Sn3PO4F3 in R3, -0.8% uniaxial deformation along [1-100] | MACE-MPA-0 (machine-learned potential) | V/N: 18.6 A^3/atom; vs experiment: unstrained Sn3PO4F3 (R3): volume = 17.34 Å³/atom (diffraction)
beta-H2CoO2, -0.8% (0001) biaxial strain | rev-vdW-DF2 | net spin moment: 0.60 μ_B/atom
molybdenum mononitride in F-43m | DFT-PBEsol | crystallographic density Dx: 7.508 g/cc | nearest-neighbor distance averaged over all atoms: 1.991 angstrom | a-axis lattice constant: 4.599 angstrom | average of the 4 shortest interatomic distances from the Mo site: 1.991 angstrom; vs experiment: MoN (hexagonal): density = 9.2 g/cm³ (298 K)
beta-tellurium trioxide, at 5 gigapascals | DFT-PBE (remark: without LO-TO splitting) | ω_max(Γ): 789 cm^-1
ordered Sn0.125Si0.375Ge0.5 in P3m1, -0.5% (11-20) biaxial strain | DFT-PBEsol | V/N: 22.8 A^3/atom
ordered Sn0.5Ge0.5 in C2/m, +1.5% (001) biaxial strain | PET-OMAD-S (machine-learned potential) | lowest ω_opt(Γ) (< 0 if imaginary): 42.14 cm^-1
CdAu3 in Pm-3m | WC | V/N: 17.5 A^3/atom; vs experiment: CdAu3 (P4/mmm): volume = 17.46 Å³/atom (diffraction)
Nb in Im-3m, at 3 GPa | WC | D(E) averaged from about 0.2 eV below to about 0.2 eV above EF: 1.455 states/eV per atom | avg. Fermi velocity vF: 5.845 10⁵ m/s
elpasolite Cs2NaLaCl6 in Fm-3m | PET-MAD-S 1.6 (machine-learned potential) | G_Hill: 10.31 GPa | Young's modulus (Voigt–Reuss–Hill average): 26.31 GPa | elastic stiffness c11: 40.56 GPa | elastic stiffness c12: 9.06 GPa | elastic stiffness c44: 7.72 GPa | VRH Poisson's ratio: 0.276
Cu2InScO4 in P-3m1, using the Cu2InAlO4 cell parameters | DFT (r2SCAN) | nearest-neighbor distance averaged over all atoms: 1.864 angstrom | average of the 6 shortest interatomic distances from the Sc site: 2.054 angstrom
IrRhAl2 in P4/mmm, +2% biaxial strain in the (001) plane | DFT (LDA) | lowest ω_opt(Γ) (< 0 if imaginary): 120.2 cm^-1
rock-salt SnS in Fm-3m | DFT-PBEsol | longitudinal sound velocity vl (polycrystalline): 4.481 km s⁻¹ | S-wave velocity of the polycrystalline material: 2.522 km s⁻¹ | Debye temperature from elastic constants: 291.3 K; vs experiment: SnS (Pnma): longitudinal speed of sound = 3715 m/s (ultrasonic pulse echo), transverse speed of sound = 1701 m/s (ultrasonic pulse echo); SnS (phase not stated): Debye temperature = 270 K (80 K)
AgCu2Al in R-3m, at 4 gigapascals | DFT-PBEsol | theoretical bandgap: 0.00 eV
cubic barium titanate in Pm-3m | DFT-PBE | V/N: 13.2 A^3/atom; vs experiment: volume = 12.86 Å³/atom (diffraction)
B2 BeNi, +0.8% (001) biaxial strain | PET-MAD-S 1.6 (machine-learned potential) (remark: without LO-TO splitting) | ω_max(Γ): 490 cm^-1
Mg2AgSn2 in I41/amd | DFT-PBEsol | V/N: 23.1 A^3/atom